Within r²SCAN+D4, Si3(NH3)Cl11N (No. 143) is found to have a formation energy from the elements of -1.06 eV/atom.
Within r2SCAN, Ni2Pd4CuZn (No. 139) is found to have a formation energy from the elements of -0.16 eV/atom.
Hf3Ge2B4 (P-6m2) (no spin) was studied in PBE, where its formation energy from the elements equals -0.74 eV/atom.
SiBrF3 (No. 39) was studied in rev-vdW-DF2, where its formation energy from the elements equals -2.56 eV/atom.
Within r²SCAN+rVV10, rock-salt potassium fluoride is found to have a formation energy from the elements of -2.97 eV/atom. Measurements on it find a formation enthalpy of -567.3 kJ/mol (298 K).
Hf3As4P2S6 (No. 12) was studied in r²SCAN+rVV10, where its formation energy from the elements equals -1.05 eV/atom.
Within r²SCAN+U, Cs3Co2Fe2O8 (No. 1) is found to have a formation energy from the elements of -1.51 eV/atom.
chromium trifluoride (CrF3) (No. 204) was studied in r²SCAN+U, where its formation energy from the elements equals -3.03 eV/atom. Experiment gives CrF3 (R-3c) a formation enthalpy of -1147 kJ/mol (298.15 K, critical assessment of measured equilibria).
Within r2SCAN, BaZnS2 (No. 15) is found to have a formation energy from the elements of -1.62 eV/atom.
Within r2SCAN, EuPt4Cu (No. 187) is found to have a formation energy from the elements of -0.63 eV/atom.
K5NiOTe2 (No. 4) was studied in r2SCAN, where its formation energy from the elements equals -1.14 eV/atom.
Within r2SCAN, KAu3Ga2 (No. 191) is found to have a formation energy from the elements of -0.30 eV/atom.